Calculated properties

Formula	Space group	Case	Method	Remark	Calculated band gap [eV]	measured
AgSnF6	P-1	-	r²SCAN	-	1.0	-
MgGa2Te4	I-4	-	DD-RSH-CAM with spin-orbit coupling	-	2.1	-
PdPt3As5P3	R3	-	r²SCAN	-	0.2	-
WP8O14	R-3m	start: r²SCAN	GW (G0W0 from r2SCAN)	-	4.6	-
Ba4GeTe2	I-42d	-	HSE06	-	1.0	-
MnAuBi3	P21/m	-	r²SCAN	-	0.0	-
In3TeSe2	P63cm	-	HSE06	-	0.9	-
RbDy2CuS4	Cmcm	-	HSE06	4f levels left out	1.9	-
MgWN2	P63/mmc	-	HSE06	-	1.6	-
Cd7Zn2(OH)Se2S6Cl	P21/m	-	HSE06+D3	-	2.3	-
Ba2AcAlO5	I4/mcm	-	HSE06	-	5.0	-
Ac2GaAlO6	P21/m	-	HSE06	-	5.1	-
SnSeS	R3m	-	HSE06+D3	-	1.3	SnSeS (alloy, P-3m1): band gap = 1.59 eV (nanostructure, diffuse reflectance)
cubic SrZrO3	Pm-3m	-	r2SCAN+rVV10	-	3.9	-
Mg16Ge16Sb31N	P2	-	HSEsol	-	0.6	-
δ-Pd2Al3	P-3m1	-	r²SCAN	-	0.0	-
ZnRe2O8	P-3m1	-	HSE06	-	5.7	-
calcite-type GaBO3	R-3c	-	DD-RSH-CAM with spin-orbit coupling	-	8.0	-
Mo2S7	P3m1	-	r2SCAN+rVV10	-	1.0	-
Li17Zr9N17	R3m	-	HSE06	-	0.0	-
BiScSnO6	P42nm	-	HSE06	-	2.4	-
MgGa2O4	Pnma	-	G0W0 with spin-orbit coupling	-	5.6	-
MgIn2HfSe4	P2/m	-	HSE06	-	0.2	-
Sr4CuO6	C2/c	-	HSE06	-	1.2	-